Calculations on monoclinic PbCd₂SeTe₂ in #8 with SevenNet-0 (machine-learned potential) (remark: doubtful: the cell is unstable against strain in DFT) yield an arithmetic mean of the Voigt and Reuss shear moduli of 6.62 GPa, a Hill-averaged Young's modulus of 18.52 GPa, a Poisson's ratio ν_H in the Hill approximation of 0.399, an aggregate compressional wave velocity V_P of 2.625 km/s, a polycrystalline shear wave velocity of 1.078 km/s and a Debye temperature from elastic wave velocities of 108.8 K.

Calculations on trigonal CoAuAl in #156 with SevenNet-0 (machine-learned potential) yield an arithmetic mean of the Voigt and Reuss shear moduli of 41.43 GPa, a Hill-averaged Young's modulus of 114.5 GPa, a single-crystal elastic constant C11 of 230.3 GPa, a single-crystal elastic constant C12 of 158.4 GPa, a single-crystal elastic constant C13 of 106.9 GPa and a single-crystal elastic constant C33 of 247.2 GPa.

Calculations on TiSn5N8 in F-43m with PET-OMAD-S (machine-learned potential) yield an arithmetic mean of the Voigt and Reuss shear moduli of 100.1 GPa, a Hill-averaged Young's modulus of 254.4 GPa, a single-crystal elastic constant C11 of 291.5 GPa, a single-crystal elastic constant C12 of 131.9 GPa and a single-crystal elastic constant C44 of 116.4 GPa.

Calculations on monoclinic Hf₄CN₃ in #12 (C2/m ordering, 46% unlike pairs) with PET-OMAD-S (machine-learned potential) yield an arithmetic mean of the Voigt and Reuss shear moduli of 167.1 GPa, a Hill-averaged Young's modulus of 412.4 GPa, a Poisson's ratio ν_H in the Hill approximation of 0.234, an aggregate compressional wave velocity V_P of 5.913 km/s, a polycrystalline shear wave velocity of 3.485 km/s and a Debye temperature from elastic wave velocities of 508.1 K.

With MEAM (force field), we obtain for monoclinic MnFe₄Co₃ in #6 an arithmetic mean of the Voigt and Reuss shear moduli of 65.34 GPa, a Hill-averaged Young's modulus of 174.1 GPa, a Poisson's ratio ν_H in the Hill approximation of 0.332, an aggregate compressional wave velocity V_P of 5.647 km/s, a polycrystalline shear wave velocity of 2.832 km/s and a Debye temperature from elastic wave velocities of 417.8 K.

With PET-OMat-S+D3(BJ) (machine-learned potential), we obtain for rhombohedral antimony(III) telluride in #166 an arithmetic mean of the Voigt and Reuss shear moduli of 15.49 GPa, a Hill-averaged Young's modulus of 38.70 GPa, a single-crystal elastic constant C11 of 54.60 GPa, a single-crystal elastic constant C12 of 12.31 GPa, a single-crystal elastic constant C13 of 19.42 GPa and a single-crystal elastic constant C33 of 28.15 GPa. As measured, it has a shear modulus of 18 GPa (polycrystal, 300 K, resonant ultrasound) and a Young's modulus of 45 GPa (polycrystal, 300 K, resonant ultrasound).

With AM05, we obtain for CuAu-I ordered In₀.₅Ga₀.₅As in #115 (remark: doubtful: the k-mesh, or the interpolation on it, may be too coarse) an arithmetic mean of the Voigt and Reuss shear moduli of 30.81 GPa, a Hill-averaged Young's modulus of 78.63 GPa, a single-crystal elastic constant C11 of 100.2 GPa, a single-crystal elastic constant C12 of 30.55 GPa, a Poisson's ratio ν_H in the Hill approximation of 0.276 and a Vickers hardness (empirical model) of 4.652 GPa.

With SevenNet-0 (machine-learned potential), we obtain for hexagonal LiNi₆P₄ in #187 an arithmetic mean of the Voigt and Reuss shear moduli of 35.63 GPa, a Hill-averaged Young's modulus of 100.0 GPa, a single-crystal elastic constant C11 of 237.7 GPa, a single-crystal elastic constant C12 of 157.1 GPa, a single-crystal elastic constant C13 of 146.8 GPa and a single-crystal elastic constant C33 of 199.4 GPa.

Calculations on orthorhombic ordered In₀.₄Al₀.₆P₀.₄As₀.₆ in #44 with PET-MAD-S 1.6 (machine-learned potential) yield an arithmetic mean of the Voigt and Reuss shear moduli of 35.57 GPa, a Hill-averaged Young's modulus of 90.58 GPa, a Poisson's ratio ν_H in the Hill approximation of 0.273, a Vickers hardness (empirical model) of 5.371 GPa, an aggregate compressional wave velocity V_P of 5.248 km/s and a polycrystalline shear wave velocity of 2.931 km/s.

With PBE, we obtain for cubic BTO in #221 an arithmetic mean of the Voigt and Reuss shear moduli of 106.2 GPa, a Hill-averaged Young's modulus of 262.0 GPa, a single-crystal elastic constant C11 of 282.1 GPa, a single-crystal elastic constant C12 of 105.1 GPa and a single-crystal elastic constant C44 of 119.9 GPa. In the lab, it shows a Young's modulus of 120 GPa (cubic, ceramic, above Tc), a C11 of 214 GPa (cubic), a C12 of 140 GPa (cubic) and a C44 of 108 GPa (cubic, single crystal, paraelectric phase). In the lab, BaTiO3 (tetragonal, P4mm) shows a shear modulus of 67 GPa (polycrystal, 293 K).

Calculations on orthorhombic ordered Cd₀.₅Mg₀.₅S₀.₅Se₀.₅ in #25 with PBE yield an arithmetic mean of the Voigt and Reuss shear moduli of 16.85 GPa, a Hill-averaged Young's modulus of 45.41 GPa, a Poisson's ratio ν_H in the Hill approximation of 0.347, an aggregate compressional wave velocity V_P of 4.292 km/s and a polycrystalline shear wave velocity of 2.077 km/s.

With PET-OMat-S (machine-learned potential), we obtain for rock-salt scandium mononitride in #225 (fixed HfN cell) an arithmetic mean of the Voigt and Reuss shear moduli of 148.2 GPa, a Hill-averaged Young's modulus of 352.1 GPa, a single-crystal elastic constant C11 of 360.9 GPa, a single-crystal elastic constant C12 of 101.3 GPa, a single-crystal elastic constant C44 of 162.0 GPa and a Poisson's ratio ν_H in the Hill approximation of 0.188.

Calculations on rhombohedral ordered Sn₀.₇₅Si₀.₂₅O₂ in #148 with SevenNet-0 (machine-learned potential) yield an arithmetic mean of the Voigt and Reuss shear moduli of 105.2 GPa, a Hill-averaged Young's modulus of 271.6 GPa, a single-crystal elastic constant C11 of 394.2 GPa, a single-crystal elastic constant C12 of 166.7 GPa, a single-crystal elastic constant C13 of 106.2 GPa and a single-crystal elastic constant C33 of 399.1 GPa.

Calculations on Mg2TeSe in P-6m2 with PBEsol yield an arithmetic mean of the Voigt and Reuss shear moduli of 26.48 GPa, a Hill-averaged Young's modulus of 68.62 GPa, a single-crystal elastic constant C11 of 93.43 GPa, a single-crystal elastic constant C12 of 41.67 GPa and a single-crystal elastic constant C13 of 29.39 GPa.

Calculations on CdZnSe2 in R3m with MACE-MPA-0 (machine-learned potential) yield an arithmetic mean of the Voigt and Reuss shear moduli of 17.27 GPa, a Hill-averaged Young's modulus of 46.07 GPa and a ΔE relative to P4̄m2 of 12.95 meV per atom.

Calculations on Al2NP in R3m with PBE yield an arithmetic mean of the Voigt and Reuss shear moduli of 55.35 GPa, a Hill-averaged Young's modulus of 142.3 GPa, a single-crystal elastic constant C11 of 182.5 GPa, a single-crystal elastic constant C12 of 72.32 GPa, a single-crystal elastic constant C13 of 56.49 GPa and a single-crystal elastic constant C33 of 270.3 GPa.

Calculations on marcasite-type ruthenium diantimonide with PET-OMAD-S (machine-learned potential) yield an arithmetic mean of the Voigt and Reuss shear moduli of 72.00 GPa, a Hill-averaged Young's modulus of 178.9 GPa, a Poisson's ratio ν_H in the Hill approximation of 0.242, an aggregate compressional wave velocity V_P of 4.827 km/s, a polycrystalline shear wave velocity of 2.815 km/s and a Debye temperature from elastic wave velocities of 337.0 K. Experimentally, it has a Debye temperature of 359 K (single crystal, calorimetric, specific heat).

Calculations on orthorhombic ordered AlAs₀.₇₅Sb₀.₂₅ in #25 with PBEsol yield an arithmetic mean of the Voigt and Reuss shear moduli of 36.25 GPa, a Hill-averaged Young's modulus of 92.06 GPa, a Poisson's ratio ν_H in the Hill approximation of 0.270, a Vickers hardness (empirical model) of 5.473 GPa and an aggregate compressional wave velocity V_P of 5.454 km/s.

With PET-OMAD-S (machine-learned potential), we obtain for trigonal TiMoN₂ in #164 an arithmetic mean of the Voigt and Reuss shear moduli of 188.1 GPa, a Hill-averaged Young's modulus of 468.0 GPa, a single-crystal elastic constant C11 of 499.1 GPa, a single-crystal elastic constant C12 of 161.4 GPa, a single-crystal elastic constant C13 of 201.7 GPa and a single-crystal elastic constant C33 of 644.1 GPa.

Calculations on wurtzite silver(I) bromide in #186 with PBEsol yield an arithmetic mean of the Voigt and Reuss shear moduli of 3.85 GPa, a Hill-averaged Young's modulus of 11.15 GPa, a single-crystal elastic constant C11 of 42.83 GPa, a single-crystal elastic constant C12 of 35.49 GPa and a single-crystal elastic constant C13 of 32.73 GPa. In experiments on AgBr (Fm-3m), the shear modulus is 8.7 GPa (isotropic-solid value) and the Young's modulus is 24.7 GPa.

With MACE-MPA-0 (machine-learned potential), we obtain for rhombohedral Mn₆TeSe₅ in #155 an arithmetic mean of the Voigt and Reuss shear moduli of 24.87 GPa, a Hill-averaged Young's modulus of 64.28 GPa, a Poisson's ratio ν_H in the Hill approximation of 0.292, an aggregate compressional wave velocity V_P of 3.855 km/s, a polycrystalline shear wave velocity of 2.089 km/s and a Debye temperature from elastic wave velocities of 252.8 K.

Calculations on orthorhombic TiWAl₂ in #47 with EAM (force field) yield an arithmetic mean of the Voigt and Reuss shear moduli of 21.15 GPa, a Hill-averaged Young's modulus of 59.82 GPa, a Poisson's ratio ν_H in the Hill approximation of 0.414, an aggregate compressional wave velocity V_P of 4.606 km/s, a polycrystalline shear wave velocity of 1.762 km/s and a Debye temperature from elastic wave velocities of 229.6 K.

Calculations on rock-salt InN in Fm-3m with SevenNet-l3i5 (machine-learned potential) yield an arithmetic mean of the Voigt and Reuss shear moduli of 84.75 GPa, a Hill-averaged Young's modulus of 214.9 GPa, a total energy per atom referenced to the wurtzite (B4) structure of 220.8 meV per atom, a Poisson's ratio ν_H in the Hill approximation of 0.268, an aggregate compressional wave velocity V_P of 5.716 km/s and a polycrystalline shear wave velocity of 3.218 km/s.

With GFN1-xTB (tight binding), we obtain for rhombohedral ordered Ga₀.₈Al₀.₂N in #160 an arithmetic mean of the Voigt and Reuss shear moduli of 53.81 GPa, a Hill-averaged Young's modulus of 136.4 GPa, a single-crystal elastic constant C11 of 178.8 GPa, a single-crystal elastic constant C12 of 62.26 GPa, a single-crystal elastic constant C13 of 51.80 GPa and a single-crystal elastic constant C33 of 189.5 GPa.

With MACE-MPA-0+D3(BJ) (machine-learned potential), we obtain for rhombohedral YLuO₃ in #155 an arithmetic mean of the Voigt and Reuss shear moduli of 69.56 GPa, a Hill-averaged Young's modulus of 180.6 GPa, a single-crystal elastic constant C11 of 270.4 GPa, a single-crystal elastic constant C12 of 134.6 GPa, a single-crystal elastic constant C13 of 93.01 GPa and a single-crystal elastic constant C33 of 193.9 GPa.

Calculations on cubic KPb₂ in #227 with PBEsol yield an arithmetic mean of the Voigt and Reuss shear moduli of 6.49 GPa, a Hill-averaged Young's modulus of 17.90 GPa, a single-crystal elastic constant C11 of 30.88 GPa, a single-crystal elastic constant C12 of 21.64 GPa, a single-crystal elastic constant C44 of 8.15 GPa and a Poisson's ratio ν_H in the Hill approximation of 0.379.

Calculations on wurtzite zinc(II) oxide with PBEsol yield an arithmetic mean of the Voigt and Reuss shear moduli of 39.33 GPa, a Hill-averaged Young's modulus of 108.3 GPa, a single-crystal elastic constant C11 of 201.7 GPa, a single-crystal elastic constant C12 of 125.6 GPa and a single-crystal elastic constant C13 of 112.2 GPa. In experiments on it, the shear modulus is 45.55 GPa (wurtzite, single crystal, 293 K, Hill average from single-crystal constants, ultrasonic pulse), the Young's modulus is 119 GPa (ceramic, 298 K, 0.5% porosity), the C11 is 209.7 GPa (zincite, single crystal, 298 K), the C12 is 120 GPa (zincite, single crystal, 298 K) and the C13 is 101.3 GPa (hexagonal, single crystal, 293 K, ultrasonic).

Calculations on rhombohedral Sc₃AlO₆ in #146 with PBEsol yield an arithmetic mean of the Voigt and Reuss shear moduli of 92.70 GPa, a Hill-averaged Young's modulus of 239.6 GPa, a single-crystal elastic constant C11 of 347.1 GPa, a single-crystal elastic constant C12 of 164.6 GPa and a single-crystal elastic constant C13 of 116.6 GPa.

Calculations on B1 tin carbide with PET-MAD-S 1.6 (machine-learned potential) yield an arithmetic mean of the Voigt and Reuss shear moduli of 111.5 GPa, a Hill-averaged Young's modulus of 269.9 GPa, a single-crystal elastic constant C11 of 265.0 GPa, a single-crystal elastic constant C12 of 100.6 GPa, a single-crystal elastic constant C44 of 136.7 GPa and a Poisson's ratio ν_H in the Hill approximation of 0.211.

With PBE+D3(BJ), we obtain for ScNbP2Cl2 in Pm (remark: doubtful) an arithmetic mean of the Voigt and Reuss shear moduli of 43.10 GPa, a Hill-averaged Young's modulus of 110.2 GPa and a Poisson's ratio ν_H in the Hill approximation of 0.278.

Calculations on orthorhombic ordered In₀.₅Ga₀.₂₅Al₀.₂₅Sb in #25 with PET-MAD-S 1.6+D3(BJ) (machine-learned potential) yield an arithmetic mean of the Voigt and Reuss shear moduli of 22.96 GPa, a Hill-averaged Young's modulus of 59.22 GPa, a Poisson's ratio ν_H in the Hill approximation of 0.290, a Vickers hardness (empirical model) of 3.467 GPa, an aggregate compressional wave velocity V_P of 3.803 km/s and a polycrystalline shear wave velocity of 2.069 km/s.

Calculations on rhombohedral NaLiZrMoO₆ in #146 with PET-MAD-S 1.6+D3(BJ) (machine-learned potential) yield an arithmetic mean of the Voigt and Reuss shear moduli of 50.88 GPa, a Hill-averaged Young's modulus of 129.4 GPa, a single-crystal elastic constant C11 of 169.7 GPa, a single-crystal elastic constant C12 of 54.34 GPa, a single-crystal elastic constant C13 of 55.72 GPa and a single-crystal elastic constant C33 of 180.5 GPa.